Calculated properties

| Crystal | Space group | System | Theory | Remark | Calculated electronic band gap [eV] | experimental value |
|---|---|---|---|---|---|---|
| defect chalcopyrite zinc thiogallate | I-4, tetragonal | - | DFT-r2SCAN | - | 2.93 | - |
| monoclinic copper germanium sulfide | - | on the r2SCAN structure | HISS | - | 1.67 | band gap 1.65 eV (powder, 295 K, quantum-efficiency edge) |
| CuLa3O2S3 | Pnma, orthorhombic | - | DFT-HSE06 | - | 1.86 | - |
| KB6 | Pm-3m | - | DFT-HSE06 | - | 0.00 | - |
| Bi2I4O13 | P212121, orthorhombic | - | DFT-HSE06 | - | 4.64 | - |
| brannerite-type magnesium metavanadate | C2/m, monoclinic | - | DFT-PBE | it relaxed far from the starting structure | 2.47 | - |
| Cd3Cs2Te4 | Ibam, orthorhombic | - | PBE0 | - | 3.06 | band gap 2.45 eV (single crystal, direct, undoped) |
| rock-salt PbSe | Fm-3m | - | HSE06, corrected for spin-orbit coupling | - | 0.20 | band gap 0.28 eV (direct) |
| spinel tin(IV) nitride | Fd-3m, cubic | on the r2SCAN structure | QSGW | - | 2.09 | band gap 1.6 eV (γ, spinel, direct, approximate) |
| olivine magnesium orthosilicate | - | on the r2SCAN structure | HLE17 | - | 6.13 | band gap 8.8 eV (forsterite) |
| Ba2NbO6Tb | I4/m, tetragonal | - | BLYP | 4f levels left out | 3.08 | - |
| samarium scandate | Pnma, orthorhombic | - | B3LYP | 4f levels left out | 6.45 | SmScO3 (Pnma): band gap 5.55 eV (film, ellipsometry) |